baddeleyite-type TaNO, at 15 GPa by HSE06+BSE → index of refraction at 589 nm (excitons included) 2.939
ordered WSnS2.5Se1.5 (space group P3m1) by r2SCAN+rVV10 → a-axis lattice constant 3.517 Å, unit cell dimension c 24.37 Å, mass density 6.375 g/cm3, average nearest-neighbour interatomic distance 2.534 Å
Zn2SSe (space group Cm), +1% uniaxial strain along [100] by r2SCAN meta-GGA → calculated band gap 2.18 eV
Pb2CdSnTe4 (space group R3m) by HSE06 hybrid DFT → calculated band gap 0.55 eV
NiTi (space group P-3), +3.38% shear strain between [0001] and [1-100] by HSE06 hybrid DFT → calculated band gap 0.00 eV; vs measured: unstrained NiTi (phase not stated): band gap 0 eV (metallic, no gap)
BeHgPbSe4 (space group I-4) by DFT (PBEsol) → ΔH_f -0.28 eV/atom
TiSnN2H2 (space group P4mm) by RPA@r2SCAN → ΔH_f 0.22 eV/atom
MgPbP2 (space group I-42d), +2.4% uniaxial strain along [001] by DFT-LDA → harmonic mean of the directional hole effective masses 0.114 m₀, median of the energy distribution of optical transitions 2.394 eV
Cs2KYBr6 (space group Fm-3m) by HSE06 hybrid DFT → calculated direct gap E_g,dir 5.465 eV
Hf6VSb2 (space group P-62m) by MACE-MPA-0 (machine-learned potential) → C44 70.59 GPa, Poisson's ratio (Hill) 0.310, longitudinal sound speed in the polycrystalline material 3.704 km s⁻¹, shear sound speed (polycrystalline) 1.945 km s⁻¹, Debye temperature from elastic constants 234.1 K
MgZrRuRh (space group P-42m) by MACE-MPA-0 (machine-learned potential) → atomic volume 16.4 Å^3/atom
Ta2Sn3SSe9 (space group P3m1) by r2SCAN+rVV10 → ΔH_f -0.60 eV/atom
NiSb4Te7 (space group P-3m1), at 2 GPa by optPBE-vdW (remark: doubtful: the average over energy may be far from the value at the Fermi level itself, and can even change the other way) → density of electronic states g(E) within roughly 0.4 eV on either side of the Fermi level 0.472 states/eV per atom
Fe2RuAl3 (space group P4/mmm) by PET-OMat-S (machine-learned potential) → Hill shear modulus 81.30 GPa, VRH-averaged elastic modulus E 207.4 GPa, C11 199.6 GPa, C12 98.76 GPa, C13 141.3 GPa, C33 270.8 GPa
CsY5S8 (space group C2/m) by r2SCAN meta-GGA → atomic volume 27.5 Å^3/atom
SrAgGe3 (space group I4mm) by PET-OMAD-S (machine-learned potential) (remark: without LO-TO splitting) → highest Γ-point phonon frequency 210 cm⁻¹
rock-salt YTe (space group Fm-3m) by r2SCAN meta-GGA → atomic volume 29.3 Å^3/atom; vs measured: volume 28.30 Å³/atom (diffraction)
Mn2FeAl (space group Fm-3m) by AM05 (remark: not the ground state) → atomic volume 12.0 Å^3/atom
RuIn3 (space group P42/mnm), -2.4% uniaxial strain along [100] by MVS → calculated direct gap E_g,dir 0.710 eV
MgHg5Se6 (space group R3) by MACE-MPA-0 (machine-learned potential) → atomic volume 30.4 Å^3/atom
AuBiF6 (space group Fm-3m) by DFT-LDA → frequency of the lowest Γ-point optical mode (negative values denote imaginary frequencies) -46.27 cm⁻¹
Li14Mn2O9 (space group P-3), +2% biaxial strain in the (0001) plane by HSE06 hybrid DFT → maximum local spin moment 4.087 Bohr magnetons, elastic strain energy 3.255 meV/atom, ⟨σ_∥⟩ (tension positive) 2.734 GPa
FeSi-type CrGe, -3% biaxial strain in the (001) plane by MACE-MPA-0 (machine-learned potential) → atomic volume 13.2 Å^3/atom
Pb2HgSeTe2 (space group I4/mmm) by DFT (PBEsol) → atomic volume 30.5 Å^3/atom